Computed values

Within CHGNet 0.3.0 (machine-learned potential), delta-tungsten mononitride (remark: without LO-TO splitting) is found to have a highest-frequency Γ mode without LO–TO splitting of 293 cm-1.

BaInP (I4$_1$md, tetragonal) (at 3 GPa) was studied in GGA-PBEsol, where its atomic volume equals 27.1 Å³ per atom.

Ta$_3$VSe$_{16}$I$_2$ (F222, orthorhombic) was studied in GGA-PBE (remark: doubtful: it includes the strain energy of another functional's geometry), where its formation energy from the elements equals -0.48 eV atom⁻¹.

BeSnCTe (I2$_1$2$_1$2$_1$, orthorhombic) (at 4.5 GPa) was studied in r²SCAN, where its atomic volume equals 18.4 Å³ per atom.

A 2D form of SnCdSe$_2$ (uniaxially strained by +1.5% along a shortest lattice vector) was studied in HSE06@PBE (remark: doubtful), where its EA equals 3.92 eV.

ThNi5 (P6/mmm) was studied in r²SCAN, where its magnetic moment per atom equals 0.23 μ_B/atom.

Within MACE-MPA-0 (machine-learned potential), wurtzite GaN (P63mc) is found to have a c$_{44}$ of 83.62 GPa, a Poisson's ratio from the Hill-averaged bulk and shear moduli of 0.230, a calculated Vickers hardness (empirical relation) of 15.41 GPa, a v$_L$ (polycrystal) of 6.994 km s⁻¹, a polycrystalline transverse sound velocity of 4.139 km s⁻¹ and a θ$_D$ from the mean sound velocity of 601.8 K. As measured, it has a C44 of 105 GPa (wurtzite), a Poisson's ratio of 0.255 (isotropic average of measured elastic constants), a microindentation hardness of 12 GPa (300 K), a longitudinal speed of sound of 7.8 km/s (from the single-crystal elastic constants), a transverse speed of sound of 4.44 km/s (from the single-crystal elastic constants) and a Debye temperature of 600 K (wurtzite).

Within LDA (VWN), FePdPt2 (P4/mmm) (on the lattice of FePdNi2) (remark: doubtful) is found to have an avg. Fermi velocity v$_F$ of 3.063 10⁵ m/s.

Pd$_3$Cd$_3$Sb$_2$ (Pm, monoclinic) was studied in revTPSS (remark: doubtful: it includes the strain energy of another functional's geometry), where its formation energy from the elements equals -0.27 eV atom⁻¹.

Within GGA-PBEsol, LaRe$_2$SiC (Cmcm, orthorhombic) is found to have a formation energy from the elements of -0.42 eV atom⁻¹.

Y$_2$Sc$_3$BN$_6$ (P3m1, trigonal) was studied in GGA-PBEsol, where its density of states within about 0.4 eV of the Fermi energy equals 0.039 states/eV per atom.

PbSrTi$_2$O$_6$ (Fm$\bar{3}$m, cubic) was studied in GGA-PBEsol, where its formation energy from the elements equals -2.84 eV atom⁻¹.